{"compound": "ZrO2 (zirconium(IV) oxide)", "space_group": "P4_2/nmc", "system": "(001) plane strained biaxially by +3.6%", "method": "PET-OMAD-S (machine-learned potential)", "volume [Å³/atom]": 11.7, "measured": "unstrained ZrO2 (P42/nmc): volume = 11.13 Å³/atom (diffraction)"}
{"compound": "ZnCdMgO3", "space_group": "P3m1", "method": "DFT-PBEsol", "calculated smallest direct gap [eV]": 0.210}